r2SCAN gives orthorhombic Nb2MnFeSi2 in Pmc2_1 a compression modulus of 179 GPa. r2SCAN predicts that monoclinic CoCu4Ge in P2_1/m has a compression modulus of 141 GPa. r2SCAN predicts that Os3As2S4 in P21/c has a compression modulus of 182 GPa. r2SCAN gives tetragonal La2MgAl2O7 in P-42_1m a compression modulus of 120 GPa. r2SCAN predicts that Sc4Ir3Hg2 in I4/mmm has a compression modulus of 116 GPa. r2SCAN gives orthorhombic HfTi2Si6 in Cmcm a compression modulus of 133 GPa. PBEsol gives Zr2InC MAX phase a compression modulus of 129 GPa. In the lab, Zr2InC (P63/mmc) shows a bulk modulus of 127 GPa (211 MAX phase, hexagonal, powder, high-pressure XRD in DAC). r2SCAN gives LuCuMg3S5 in Cmcm a compression modulus of 76 GPa. r2SCAN+rVV10 predicts that orthorhombic LaIr in Cmcm has a compression modulus of 98 GPa. r2SCAN gives hexagonal carborundum in P6_3 a compression modulus of 222 GPa. When SiC (B3, F-43m) is measured, the bulk modulus is 211 GPa (derived from elastic constants). r2SCAN gives orthorhombic ScNi3 in Cmcm a compression modulus of 161 GPa. r2SCAN predicts that TiSi2N4 in R-3m has a compression modulus of 101 GPa. r2SCAN+D4 predicts that Pr7O8Te2 in P-4m2 has a compression modulus of 78 GPa. r2SCAN gives Sn2Ta2O7 in C2/c a compression modulus of 41 GPa. r2SCAN gives tetragonal BaMgIr in P4/nmm a compression modulus of 41 GPa. r2SCAN gives rhombohedral ordered Zr0.5Ti0.5SnO3 in R3 a compression modulus of 31 GPa. r2SCAN gives cubic osmium monosilicide in Pm-3m a compression modulus of 319 GPa. r2SCAN gives Rh3BO6 in Pnma a compression modulus of 237 GPa. r2SCAN+rVV10 predicts that monoclinic MnIn16Ga18SiAs36 in Pm has a compression modulus of 67 GPa. r2SCAN gives hexagonal AlAs2O6 in P6_3 a compression modulus of 57 GPa. r2SCAN gives BaZnOTe in Cmcm a compression modulus of 46 GPa. r2SCAN+rVV10 predicts that tetragonal Al2Ge2TeO10 in P4_2/mnm has a compression modulus of 245 GPa. r2SCAN+U gives BaMgO2 in P3121 a compression modulus of 86 GPa. r2SCAN+rVV10 predicts that Ca3YCu3O6Cl2 in I4mm has a compression modulus of 101 GPa.